Computed values

| crystal | space group | system | experimental value | theory | result |
|---|---|---|---|---|---|
| Rh-Pt-Al compound Rh2PtAl | I-4m2 | - | - | r2SCAN meta-GGA | lattice parameter a 3.861 Å; length of lattice vector c 7.547 Å |
| CaPd2Ga3 | P6/mmm | Al substituting for Ga, 1 in 18 | - | r2SCAN meta-GGA | lattice parameter a 5.388 Å; length of lattice vector c 4.220 Å; mean dopant-site bond length (CN = 8) 2.637 Å; relative change in mean atomic volume 0.020 % |
| nickel | Fm-3m | Re on a lattice site, 1 in 27 | - | r2SCAN meta-GGA | lattice parameter a 3.493 Å; mean dopant-site bond length (CN = 12) 2.473 Å; relative change in mean atomic volume 1.483 % |
| Mg-Cu-Bi compound MgCu4Bi | F-43m | - | - | r2SCAN meta-GGA | lattice parameter a 7.161 Å |
| InBP2 | R3m | S substituting for P (next to 3 B), 25% S | - | r2SCAN meta-GGA | lattice parameter a 3.869 Å; length of lattice vector c 36.46 Å; relative change in mean atomic volume 7.886 % |
| LiNbO2 | P63/mmc | Re substituting for Li, 1 in 8 | - | r2SCAN meta-GGA | lattice parameter a 2.923 Å; mean dopant-site bond length (CN = 6) 2.190 Å; relative change in mean atomic volume 1.523 % |
| Pt-Cu compound Pt2Cu | P3m1 | Ag dopant on a Pt site (site 1 of 4), 1 in 24 | - | r2SCAN meta-GGA | lattice parameter a 5.452 Å; length of lattice vector c 6.648 Å; mean dopant-site bond length (CN = 12) 2.767 Å; relative change in mean atomic volume 0.281 % |
| titanium iridium germanide Ti2IrGe2 | C2/m | - | - | r2SCAN meta-GGA | lattice parameter a 9.647 Å; b lattice parameter 3.918 Å; length of lattice vector c 9.426 Å |
| keatite (silicon dioxide) | - | B dopant on a Si site (site 1 of 2), 1 in 12 | - | r2SCAN meta-GGA | lattice parameter a 7.403 Å; length of lattice vector c 8.427 Å; mean dopant-site bond length (CN = 4) 1.453 Å; relative change in mean atomic volume -7.708 % |
| Ca5Ge3O11 | P-1 | - | c = 10.998 Å (single crystal, single-crystal X-ray diffraction, on the paper's own axes) | HSE06 hybrid DFT | lattice parameter a 6.992 Å; b lattice parameter 6.996 Å; length of lattice vector c 11.05 Å |
| V6MnCo | P4/mmm | Ga substituting for Co, 1 in 4 | - | r2SCAN meta-GGA | lattice parameter a 4.127 Å; length of lattice vector c 5.828 Å; mean dopant-site bond length (CN = 8) 2.585 Å; relative change in mean atomic volume 1.410 % |
| delta-WN | P-6m2 | - | a = 2.893, c = 2.826 Å (delta, hexagonal), density = 15940 kg/m³ (hexagonal) | GGA-PBEsol | lattice parameter a 2.844 Å; length of lattice vector c 2.883 Å; D_calc 16.27 g/cc; mean nearest-neighbor separation 2.185 Å; N–neighbour distance averaged over the 6 closest atoms 2.185 Å |
| Rh-Co compound Rh2Co5 | R-3m | - | - | GGA-PBEsol | lattice parameter a 2.558 Å; length of lattice vector c 42.90 Å |
| RbKAg2Te2 | P-3m1 | Co substituting for Ag, 1 in 8 | - | r2SCAN meta-GGA | lattice parameter a 4.770 Å; length of lattice vector c 10.02 Å; mean dopant-site bond length (CN = 3) 2.642 Å; relative change in mean atomic volume -0.706 % |
| V-Cr-Mn compound V3CrMn | C2/c | Cd dopant on a Mn site, 1 in 6 | - | r2SCAN meta-GGA | lattice parameter a 4.118 Å; b lattice parameter 14.69 Å; length of lattice vector c 4.116 Å; mean dopant-site bond length (CN = 8) 2.629 Å; relative change in mean atomic volume 2.718 % |
| lanthanum iridium rhodium silicide La2Ir3RhSi4 | C222 | Al dopant on a Si site (next to 4 Ir and 1 Si), 1 in 12 | - | r2SCAN meta-GGA | lattice parameter a 5.849 Å; b lattice parameter 5.851 Å; length of lattice vector c 10.38 Å; mean dopant-site bond length (CN = 5) 2.516 Å; relative change in mean atomic volume 0.612 % |
| Y2C3N6 | C2/m | Cd dopant on an Y site, 1 in 8 | - | r2SCAN meta-GGA | lattice parameter a 14.40 Å; b lattice parameter 3.750 Å; length of lattice vector c 5.235 Å; mean dopant-site bond length (CN = 7) 2.477 Å; relative change in mean atomic volume 0.154 % |
| nickel titanium | Immm | - | TiNi (phase not stated): density = 6.45 g/cm³ (near-equiatomic alloy) | r2SCAN meta-GGA | lattice parameter a 3.150 Å; b lattice parameter 3.883 Å; length of lattice vector c 13.37 Å; D_calc 6.491 g/cc; mean nearest-neighbor separation 2.454 Å; Ni–neighbour distance averaged over the 11 closest atoms 2.658 Å |
| ScNi4Au | F-43m | Zn substituting for Ni, 3.12% Zn | - | r2SCAN meta-GGA | lattice parameter a 6.765 Å; mean dopant-site bond length (CN = 6) 2.416 Å; relative change in mean atomic volume 0.447 % |
| ZnP2 | Pna21 | - | ZnP2 (phase not stated): density = 3.51 g/cm³ | r2SCAN meta-GGA | lattice parameter a 9.229 Å; b lattice parameter 5.108 Å; length of lattice vector c 5.004 Å; D_calc 3.585 g/cc; mean nearest-neighbor separation 2.234 Å; minimum interatomic distance 2.176 Å |
| scandium bismuth selenide ScBiSe3 | P21/m | - | - | r2SCAN meta-GGA | lattice parameter a 6.759 Å; b lattice parameter 4.000 Å; length of lattice vector c 10.71 Å; D_calc 5.753 g/cc; mean nearest-neighbor separation 2.732 Å; β (conventional cell) 102.0 deg |
| Ta-Nb-Ru-Co compound Ta2Nb2RuCo7 | C2/m | - | - | GGA-PBEsol | lattice parameter a 8.291 Å; b lattice parameter 4.724 Å; length of lattice vector c 8.178 Å |
| Co-Pt-Ni compound Co2Pt2Ni3 | C2/m | - | - | GGA-PBEsol | lattice parameter a 8.106 Å; b lattice parameter 3.593 Å; length of lattice vector c 5.772 Å; D_calc 13.67 g/cc; mean nearest-neighbor separation 2.523 Å; β (conventional cell) 98.65 deg |
| Co-Ni-Cu compound CoNi2Cu | I4/mmm | - | - | GGA-PBEsol | lattice parameter a 3.490 Å; length of lattice vector c 6.959 Å; D_calc 9.399 g/cc; mean nearest-neighbor separation 2.464 Å; minimum interatomic distance 2.464 Å |